DFT results

rhombohedral NF₃ (space group R3m); r²SCAN+rVV10; net moment: 0.00 μB/atom
tetragonal CaHgTi₂O₆ (space group P4₂/nmc); DD-r²SCANH with spin-orbit coupling; excess of the least direct gap over the band gap by DD-r2SCANH: 0.00 eV
wurtzite MgTe; r²SCAN+rVV10; volume: 33.4 Å³/atom; vs experiment: volume 33.00 Å³/atom (diffraction)
monoclinic Cu₂Ta₄O₁₁ (space group C2/c), temperature: 300; Boltzmann equation in PET-OMat, on a structure that the potential relaxed and DFT didn't; share of the lattice thermal conductivity that is tunnelling between modes at 300 K by the Boltzmann equation in a learned potential: 24.27 %; share of the heat-carrying phonons' scattering that is by four-phonon collisions at 300 K by the Boltzmann equation in a learned potential: 8.0 %; free path beyond which half of the heat is carried at 300 K by the Boltzmann equation in a learned potential: 7.8 nm; lattice thermal conductivity along a at 300 K by the Boltzmann equation in a learned potential: 2.08 W/(m K); lattice thermal conductivity along b at 300 K by the Boltzmann equation in a learned potential: 1.98 W/(m K); lattice thermal conductivity along c at 300 K by the Boltzmann equation in a learned potential: 3.44 W/(m K)
rhombohedral BaSr₃In₅Ga₃Ge₁₅ (space group R3); r²SCAN; volume: 25.3 Å³/atom
tetragonal Hf₂SiAsTe₂ (space group P-4m2), (001) face; r²SCAN; work function: 4.44 eV
Ca2MnO4 (space group I41/acd); r²SCAN+U; density: 4.10 g/cm³; energy above competing phases: -14 meV/atom; vs experiment: Ca2MnO4 (K2NiF4 type, I4/mmm): density 4.067 g/cm³ (powder, 298 K, from measured lattice constants, X-ray density)
monoclinic NH₄AlGeO₄ (space group Cc); r²SCAN; net moment: 0.00 μB/atom
tetragonal VTc₄Si₃ (space group I4/mcm); r²SCAN; net moment: 0.00 μB/atom
Cs3SbTe4 (space group Pnma), (100) surface; r²SCAN+rVV10; surface energy: 0.27 J/m2
trigonal SrO₂ (space group P3₁21); r²SCAN+rVV10; density: 4.39 g/cm³; energy above competing phases: 25 meV/atom; cohesive energy: 4.69 eV/atom; vs experiment: SrO2 (tetragonal, I4/mmm): density 4.71 g/cm³ (X-ray density)
rhombohedral Cu₃Au₃Sn₄Si₆P₁₂ (space group R3m); HSE06; volume: 19.0 Å³/atom
rhombohedral In₃Sn₃RuSi₂AsO₈ (space group R3m); r²SCAN, on the structure from r²SCANh; electronic permittivity in r2SCAN: 7.87
trigonal KZnGa₃P₄ (space group P3m1); G0W0 with spin-orbit coupling; calculated band gap: 1.81 eV
rhombohedral Dy₆TeO₁₂ (space group R-3); r²SCAN; bulk modulus: 160 GPa
hexagonal Li₂Se₂ (space group P6₃/mmc); r²SCAN with spin-orbit coupling; inversion energy by r2SCAN (negative if inverted): 0.40 eV
rhombohedral CsNaSn₂Sb₂ (space group R3m); r²SCAN+rVV10; net moment: 0.00 μB/atom
cubic Lu₅Zr₃Co₁₆ (space group P-43m); r²SCAN; net moment: 0.64 μB/atom
monoclinic CaGa₂O₄ (space group P2/m); r²SCAN; energy of formation: -2.36 eV/atom
orthorhombic Cu₂ZnTi₂Ta₂O₁₂ (space group Pnn2); Meep, on r²SCAN+U with the gap of HSE06; wire-grid extinction ratio at 193 nm: 48.2 dB; wire-grid transmittance at 193 nm: 27 %
LiTl2CrF6 (space group Fm-3m), (110) surface; r²SCAN; surface energy: 0.30 J/m2
tetragonal Cd₂AsBr (space group I-42d); HSE06+D3; volume: 30.0 Å³/atom
cubic LiMgPtSn (space group F-43m); r²SCAN; density: 8.59 g/cm³; cohesive energy: 3.77 eV/atom; states at Fermi level: 0.259 per eV per atom
CuAu-I InAlAs₂, (001) face; r²SCAN+rVV10; surface energy: 1.02 J/m2
monoclinic CaCu₂SnO₄ (space group C2/m), temperature: 300; Boltzmann equation in PET-MAD, on a structure that the potential relaxed and DFT didn't; mean lattice thermal conductivity at 300 K by the Boltzmann equation in a learned potential: 14.02 W/(m K); mean lattice thermal conductivity with one isotope of each element at 300 K by the Boltzmann equation in a learned potential: 14.35 W/(m K); mean width of the phonons, as a share of their frequency, at 300 K by the Boltzmann equation in a learned potential: 1.60 %; share of the lattice thermal conductivity that is tunnelling between modes at 300 K by the Boltzmann equation in a learned potential: 1.00 %; share of the heat-carrying phonons' scattering that is by four-phonon collisions at 300 K by the Boltzmann equation in a learned potential: 14.0 %; free path beyond which half of the heat is carried at 300 K by the Boltzmann equation in a learned potential: 93.0 nm
Lu3SiSe2 (space group P-3m1), (01-12) surface; r²SCAN; work function: 3.09 eV
monoclinic YBiHf₂O₇ (space group Cc); HSE06; calculated least direct gap: 5.08 eV
CaNiSi₂O₆ clinopyroxene, temperature: 300; Boltzmann equation in the hybrid HSE06 (remark: without scattering by spins); mean lattice thermal conductivity at 300 K by the Boltzmann equation in HSE06: 7.01 W/(m K); lattice thermal conductivity in its worst direction at 300 K by the Boltzmann equation in HSE06: 5.36 W/(m K); ratio of the best direction's lattice thermal conductivity to the worst's at 300 K by the Boltzmann equation in HSE06: 1.83
monoclinic Hg₂BeTe₃ (space group Cc); r²SCAN+rVV10; energy of formation: -0.25 eV/atom
hexagonal ScPt₃Ga₆ (space group P6₃/mcm); r²SCAN; net moment: 0.00 μB/atom
Mg3B4O (space group R-3m); r²SCAN+rVV10, harmonic; lowest optical phonon at Γ (negative if imaginary) by r2SCAN: 82 cm⁻¹; highest phonon at Γ without the LO shift by r2SCAN: 721 cm⁻¹; lowest phonon among the waves that double the cell (negative if imaginary) by r2SCAN: 44 cm⁻¹; most imaginary phonon (negative, or 0 if there is none) by r2SCAN: 0 cm⁻¹; top of the phonon spectrum by r2SCAN: 838 cm⁻¹; mean phonon frequency by r2SCAN: 464 cm⁻¹
LiBe6 (space group R-3); r²SCAN; volume: 8.5 Å³/atom